Computed values

crystal, space group, system, experiment, theory, remark, result
delafossite RhPdO2, -, -, -, DFT-HSE06, -, heat of formation -0.77 eV per atom
V2CuC, R-3m, -, -, DFT-PBEsol, -, ρ0λ averaged over transport directions 9.760 10⁻¹⁶ Ω m²; product of resistivity and electron mean free path in the ab plane 9.139 10⁻¹⁶ Ω m²; c-axis resistivity scaling figure of merit (ρ0λ) 11.29 10⁻¹⁶ Ω m²; VRH Poisson's ratio 0.282; polycrystalline longitudinal sound velocity 6.947 km s⁻¹; isotropic aggregate VS 3.828 km s⁻¹
V4Ni, No. 12, -1.5% (001) biaxial strain, -, DFT-PBEsol, -, calculated electronic band gap 0.00 eV
ordered Cd0.8Zn0.2Se0.4Te0.6, No. 160, -, -, PET-MAD-S 1.6+D3(BJ) (machine-learned potential), -, atomic volume 30.7 Å³ per atom
SnCo3Ge2, No. 191, -, -, PET-OMat-S (machine-learned potential), -, Hill shear modulus 81.14 GPa; aggregate Young's modulus Y (VRH) 205.3 GPa; C11 270.3 GPa; C12 112.3 GPa; C13 59.54 GPa; C33 308.7 GPa
2H-elemental silicon, -, [0001] axis strained uniaxially by -0.5%, "unstrained Si (4-layer polytype, P63/mmc): highest zone-centre phonon = 516 cm⁻¹ (powder, Raman at room temperature)", HSE12, without LO-TO splitting, ω_max(Γ) 534 cm⁻¹
AlInSbBi, Pmm2, "-2.4% biaxial strain in the (010) plane, other dimensions held", -, DFT-r2SCAN, -, E_strain 13.04 meV atom⁻¹; mean in-plane stress σ∥ (positive = tensile) -2.760 GPa
CsCl-type RhIn, Pm-3m, -3% biaxial strain in the (001) plane, -, DFT (LDA), -, calculated electronic band gap 0.00 eV
NbNi2Al, No. 194, -, -, SevenNet-0 (machine-learned potential), -, bulk modulus 183 GPa
ZnO (zinc monoxide), No. 131, -, "ZnO (P63mc): highest zone-centre phonon = 552 cm⁻¹ (the silent B1 mode, at 10 K, by inelastic neutron scattering, on a single crystal)", DFT-r2SCAN, without LO-TO splitting, ω_max(Γ) 640 cm⁻¹
6H-carborundum, No. 186, at 7.5 GPa, "SiC (6-layer polytype, P63mc) at ambient pressure: volume = 10.36 Å³/atom (diffraction)", PET-OMat-S (machine-learned potential), -, atomic volume 10.1 Å³ per atom
InGa2Sb3, C2/m, -, -, PET-OMAD-S (machine-learned potential), -, atomic volume 30.7 Å³ per atom
Pb4SnSe2Te3, R3m, -, -, DFT-PBEsol, doubtful: the gap is so narrow that the bands may be inverted, hole conductivity effective mass (directional harmonic mean) 0.109 m0
B4PAs2Sb, Pmm2, +0.5% biaxial strain in the (100) plane, -, GFN1-xTB (tight binding), -, calculated electronic band gap 1.11 eV
Pd3Al2, No. 139, -, -, PET-OMAD-S (machine-learned potential), -, Hill shear modulus 35.61 GPa; aggregate Young's modulus Y (VRH) 99.42 GPa; C11 168.8 GPa; C12 160.4 GPa; C13 141.5 GPa; C33 214.9 GPa
TiCu7, No. 225, -, -, DFT-PBEsol, -, atomic volume 12.0 Å³ per atom